Calculations on Ag3NbTe3S (space group R3m) with PBEsol yield a volume of 30 Å³ per atom.
As measured, In2Si2O7 (C2/m) has a volume of 11.89 Å³/atom (300 K, diffraction). With SevenNet-0 (machine-learned potential), we obtain for thortveitite-type indium disilicate a volume of 12 Å³ per atom.
With PET-OMat-S (machine-learned potential), we obtain for ordered Si0.5Sn0.5 (space group Imm2, No. 44) a volume of 28 Å³ per atom.
In experiments on Te (P3121), the volume is 33.94 Å³/atom (diffraction). With LDA, we obtain for tellurium (space group C2, No. 5) a volume of 32 Å³ per atom.
With MACE-MPA-0 (machine-learned potential), we obtain for CuPt-ordered In0.5Ga0.5Sb a volume of 33 Å³ per atom.
Calculations on ZrTi2NbB8 (space group Cmmm, No. 65) with PET-OMat-S (machine-learned potential) yield a volume of 9 Å³ per atom.
With SevenNet-0 (machine-learned potential), we obtain for AgPd3Zn4 (space group R-3m) a volume of 15 Å³ per atom.
As measured, ZnS (F-43m) has a volume of 19.09 Å³/atom (diffraction). With PET-OMat-S (machine-learned potential), we obtain for zincblende zinc sulfide (space group F-43m, No. 216) a volume of 20 Å³ per atom.
With PET-OMAD-S (machine-learned potential), we obtain for AgBa3N (space group P63/mmc, No. 194) a volume of 34 Å³ per atom.
With PBEsol, we obtain for NiRuAl2 (space group P4/mmm) a volume of 12 Å³ per atom.
With PET-OMat-S (machine-learned potential), we obtain for TaTi (space group Pm-3m, No. 221) a volume of 18 Å³ per atom.
Calculations on IrRuO4 (space group Cmmm, No. 65) with PBE yield a volume of 11 Å³ per atom.
With PET-OMat-S (machine-learned potential), we obtain for TaW2C3 (space group Pm, No. 6) a volume of 11 Å³ per atom.
With SevenNet-0 (machine-learned potential), we obtain for In2Al2S5O (space group C2, No. 5) a volume of 18 Å³ per atom.
Measurements on SiC (24-layer polytype, R3m) find a volume of 10.37 Å³/atom (diffraction). Calculations on 4H-silicon carbide with GFN1-xTB (tight binding) yield a volume of 11 Å³ per atom.
With PBE, we obtain for ordered Sn0.5Ge0.5S (space group Cm, No. 8) a volume of 23 Å³ per atom.
Calculations on PbCdHgSeTe2 (space group Cm, No. 8) with PBEsol yield a volume of 32 Å³ per atom.
In experiments on Cu2ZnSnSe4 (I-42m), the volume is 22.93 Å³/atom (diffraction). Calculations on kesterite-type CZTSe with rev-vdW-DF2 yield a volume of 24 Å³ per atom.
Calculations on PdPtTe2 (space group P-3m1, No. 164) with PBEsol yield a volume of 21 Å³ per atom.
With MACE-MPA-0 (machine-learned potential), we obtain for Ta2VC3 (space group P-3m1, No. 164) a volume of 11 Å³ per atom.
Calculations on Cs4HfZrI12 (space group R-3m) with PET-OMat-S+D3(BJ) (machine-learned potential) yield a volume of 44 Å³ per atom.
Calculations on ordered YSc0.5In0.5N2 (space group R3m, No. 160) with MACE-MPA-0 (machine-learned potential) yield a volume of 14 Å³ per atom.
Calculations on Hf2TiCN2 (space group Imm2, No. 44) with PBE yield a volume of 11 Å³ per atom.
With PET-OMat-S (machine-learned potential), we obtain for Co3NiCu (space group Imm2, No. 44) a volume of 11 Å³ per atom.